{"formula": "rhombohedral AsCdSbSn", "sg": "R3m", "case": "keeping the ZnSnAsSb lattice", "xc": "HSE06", "remark": "doubtful", "calculated minimum direct band gap [eV]": 0.322}
{"formula": "monoclinic Be2Ge2P3Sb", "sg": "C2", "xc": "PBEsol", "remark": "without LO-TO splitting", "top zone-centre optical mode [cm⁻¹]": 600}
{"formula": "orthorhombic B4Rh2Ta", "sg": "Immm", "xc": "HSE06", "electronic density of states near the Fermi level (within about 0.2 eV) [states/eV per atom]": 0.173}
{"formula": "orthorhombic O3W", "sg": "Pbcm", "xc": "HISS+SOC", "calculated bandgap [eV]": 3.24, "measured": "O3W (phase not stated): band gap = 2.7 eV (indirect, approximate)"}
{"formula": "orthorhombic Mg2O4Pd", "sg": "Cmmm", "xc": "HSE06", "calculated minimum direct band gap [eV]": 3.540, "harmonic mean of the directional hole effective masses [m_0]": 1.999}
{"formula": "tetragonal Fe2Nb2PdTi", "sg": "I4mm", "xc": "HSE06", "ΔH_f [eV atom⁻¹]": 0.10}
{"formula": "tetragonal GeSi3Sn2", "sg": "I-4m2", "case": "ε_biax = +1% in the (001) plane", "xc": "LDA", "E_strain [meV per atom]": 1.652, "mean in-plane normal stress in the tension-positive convention [GPa]": 1.146}
{"formula": "tetragonal La3Sn", "sg": "I4/mmm", "xc": "PBEsol", "bulk resistivity × MFP, directional mean [10⁻¹⁶ Ω m²]": 11.21, "(ρλ)_ab [10⁻¹⁶ Ω m²]": 10.49, "out-of-plane (c-axis) ρλ product [10⁻¹⁶ Ω m²]": 12.98, "Poisson's ratio from the Hill-averaged bulk and shear moduli": 0.276, "v_L (polycrystal) [km/s]": 3.290, "aggregate shear-wave velocity V_S [km/s]": 1.830}
{"formula": "monoclinic PtSSe3Ti", "sg": "Pm", "case": "ε_biax = -0.75% in the (100) plane", "xc": "LDA", "electronic density of states near the Fermi level (within about 0.2 eV) [states/eV per atom]": 0.067}
{"formula": "orthorhombic Cd5S2Se2Te", "sg": "Imm2", "xc": "AK13", "conduction-band effective mass [m_0]": 0.22}
{"formula": "Nb3Pd", "sg": "Pm-3n", "xc": "LAK", "average volume per atom [A^3/atom]": 18.1}
{"formula": "rhombohedral O2PbV", "sg": "R-3m", "case": "under uniaxial strain of +1% in the [1-100] direction", "xc": "HSE06", "electronic density of states near the Fermi level (within about 0.2 eV) [states/eV per atom]": 0.099, "spin polarisation near the Fermi level [%]": 26.03, "largest local spin magnetic moment μ_spin [μB]": 1.678, "E_strain [meV per atom]": -5.901, "uniaxial stress (tension positive) [GPa]": -3.159}
{"formula": "orthorhombic S2Se3Zn5", "sg": "Imm2", "case": "under uniaxial strain of -2.4% in the [010] direction", "xc": "r2SCAN", "calculated bandgap [eV]": 2.09, "measured": "ZnS0.4Se0.6 (alloy, F-43m): band gap = 2.83 eV (film, optical transmittance)"}
{"formula": "hexagonal AlOTi2", "sg": "P6_3/mmc", "xc": "r2SCAN", "cell parameter a [Å]": 2.893, "unit cell dimension c [Å]": 14.13, "volumetric mass density [g/cm3]": 4.498, "average nearest-neighbor distance [Å]": 2.291}
{"formula": "MgGa2GeN4", "sg": "I-42m", "case": "-0.5% uniaxial strain along [001]", "xc": "HSE06", "frequency of the lowest Γ-point optical mode (negative values denote imaginary frequencies) [cm⁻¹]": 211.4}
{"formula": "tetragonal CaCo2Zr2", "sg": "I4/mmm", "xc": "r2SCAN-L", "ΔH_f [eV atom⁻¹]": -0.05}
{"formula": "orthorhombic CrMoTi", "sg": "Imma", "xc": "HSEsol", "calculated bandgap [eV]": 0.00}
{"formula": "hexagonal AsAuCa", "sg": "P6_3mc", "xc": "PET-OMAD-S (machine-learned potential)", "Hill-averaged shear modulus G_H [GPa]": 31.66, "Young's modulus E in the Hill approximation [GPa]": 80.18, "C11 [GPa]": 141.8, "C12 [GPa]": 67.91, "C13 [GPa]": 22.62, "C33 [GPa]": 64.83}
{"formula": "triclinic Cd2Mg3Te6Zn", "sg": "P1", "xc": "PBEsol", "harmonic mean of the directional hole effective masses [m_0]": 0.280, "Hill-averaged shear modulus G_H [GPa]": 13.78, "Young's modulus E in the Hill approximation [GPa]": 37.06, "maximum phonon frequency at Γ (simulation cell) [cm⁻¹]": 259.7, "mixing enthalpy with respect to Cc CdZn2Te3 and Cc CdMg2Te3 [meV per atom]": 4.946, "Poisson's ratio from the Hill-averaged bulk and shear moduli": 0.344}
{"formula": "orthorhombic Nb2TaTiW2", "sg": "Cmmm", "xc": "PBEsol", "frequency of the lowest Γ-point optical mode (negative values denote imaginary frequencies) [cm⁻¹]": 51.06}
{"formula": "tetragonal HgTi4Zn3", "sg": "I4/mmm", "xc": "LDA", "electronic density of states near the Fermi level (within about 0.2 eV) [states/eV per atom]": 1.241, "largest local spin magnetic moment μ_spin [μB]": 0.000}
{"formula": "tetragonal AgAlO4Si", "sg": "I-4", "xc": "r2SCAN", "remark": "without LO-TO splitting", "top zone-centre optical mode [cm⁻¹]": 975}
{"formula": "Zr2MoPd", "sg": "P4/mmm", "xc": "PBEsol", "ΔH_f [eV atom⁻¹]": -0.42}
{"formula": "stannite Cu2GeSe4Zn", "sg": "I-42m", "case": "+2% biaxial strain parallel to (001), zero out-of-plane strain", "xc": "r2SCAN", "frequency of the lowest Γ-point optical mode (negative values denote imaginary frequencies) [cm⁻¹]": 65.30}
{"formula": "wurtzite GaP", "sg": "P63mc", "case": "-0.75% biaxial strain in the (10-10) plane", "xc": "r2SCAN", "ε(0)": 11.0, "measured": "unstrained GaP (zincblende, F-43m): static permittivity = 11 (300 K)"}
{"formula": "PtNi2Ge4", "sg": "R-3m", "xc": "vdW-DF2", "remark": "doubtful: it includes the strain energy of another functional's geometry", "ΔH_f [eV atom⁻¹]": 0.05}
{"formula": "rhombohedral As6In7P", "sg": "R3m", "xc": "SevenNet-0+D3(BJ) (machine-learned potential)", "Hill-averaged shear modulus G_H [GPa]": 19.77, "Young's modulus E in the Hill approximation [GPa]": 52.66, "C11 [GPa]": 81.74, "C12 [GPa]": 39.79, "C13 [GPa]": 36.53, "C33 [GPa]": 81.52}
{"formula": "Mg6NiPtPd4", "sg": "I4/mmm", "case": "-0.8% uniaxial strain along [001]", "xc": "MACE-MPA-0 (machine-learned potential)", "remark": "doubtful: it relaxed to a cell whose proportions differ from the given one's by over 8%", "E_strain [meV per atom]": 0.124, "uniaxial stress (tension positive) [GPa]": -0.324}
{"formula": "trigonal Fe2Ga2S5", "sg": "P-3m1", "case": "under uniaxial strain of +1.2% in the [11-20] direction", "xc": "LDA", "remark": "not the ground state", "net spin moment [μ_B/atom]": 0.82}
{"formula": "scheelite-type CaMoO4", "xc": "SG4", "average volume per atom [A^3/atom]": 12.9, "measured": "volume = 12.99 Å³/atom (298 K, diffraction)"}
{"formula": "rhombohedral BaInSnZn", "sg": "R3m", "xc": "PET-OMat-S (machine-learned potential)", "ΔH_f [eV atom⁻¹]": -0.33}
{"formula": "BiSbTe3", "sg": "P2/m", "case": "at 1.5 GPa", "xc": "optB88-vdW", "frequency of the lowest Γ-point optical mode (negative values denote imaginary frequencies) [cm⁻¹]": 34.64}